First-principles data

Calculations on WP2 (C2/m) (-3% uniaxial strain along [100]) with DFT (r2SCAN) (remark: without LO-TO splitting) yield an ω_max(Γ) of 518 1/cm. When unstrained WP2 (C2/m) is measured, the highest zone-centre phonon is 508 cm⁻¹ (single crystal, Raman scattering). With PET-OMat-S (machine-learned potential), we obtain for SrYRu2Si2 (P4mm) (remark: without LO-TO splitting) an ω_max(Γ) of 352 1/cm. Calculations on Hg3ZnTe4 (Amm2) (at 4 GPa) with DFT (r2SCAN) (remark: without LO-TO splitting) yield an ω_max(Γ) of 186 1/cm. Calculations on WPdPt (Cmcm) (biaxial ε∥ = +1.2%, (100) plane) with DFT-PBEsol (remark: without LO-TO splitting) yield an ω_max(Γ) of 224 1/cm. Calculations on In2AlGaAs2Sb2 (Pm) with SG4 (remark: without LO-TO splitting) yield an ω_max(Γ) of 329 1/cm. Calculations on Ca2RuNi2 (Immm) with DFT-PBEsol (remark: without LO-TO splitting) yield an ω_max(Γ) of 267 1/cm. Calculations on W2IrNi (Pmm2) (under uniaxial strain of +3% in the [100] direction) with hybrid DFT (HSE06) (remark: without LO-TO splitting) yield an ω_max(Γ) of 229 1/cm. Calculations on La2CoSn (R3m) with hybrid DFT (HSE06) (remark: without LO-TO splitting) yield an ω_max(Γ) of 190 1/cm. Calculations on hexagonal Sb2Te (P-3m1) (under uniaxial strain of +1.6% in the [1-100] direction) with rVV10 (remark: without LO-TO splitting) yield an ω_max(Γ) of 160 1/cm. In the lab, Sb2Te (P-3m1) shows a highest zone-centre phonon of 162 cm⁻¹ (film, Raman at room temperature). With DFT-PBEsol, we obtain for ordered Zn0.5Hg0.5Te (P-4m2) (remark: without LO-TO splitting) an ω_max(Γ) of 172 1/cm. Calculations on AgCuSb (F-43m) (-1.5% biaxial strain in the (001) plane) with PET-OMAD-S (machine-learned potential) (remark: without LO-TO splitting) yield an ω_max(Γ) of 190 1/cm. With HSE12, we obtain for CdSe (P4_2/mnm) (+3.6% shear, axes [110] and [001]) (remark: without LO-TO splitting) an ω_max(Γ) of 192 1/cm. Calculations on NaLi2AcP2 (P-3m1) with MACE-MPA-0 (machine-learned potential) (remark: without LO-TO splitting) yield an ω_max(Γ) of 357 1/cm. With MACE-MPA-0 (machine-learned potential), we obtain for hcp Ru (P63/mmc) (-1.5% uniaxial strain along [0001]) (remark: without LO-TO splitting) an ω_max(Γ) of 223 1/cm. Calculations on InAl2N3 (I-4m2) (pressure: 5 GPa) with DFT-PBEsol (remark: without LO-TO splitting) yield an ω_max(Γ) of 736 1/cm. Calculations on VMnIrNi (Pmmm) (under uniaxial strain of +1% in the [100] direction) with DFT-PBEsol (remark: doubtful; without LO-TO splitting) yield an ω_max(Γ) of 265 1/cm.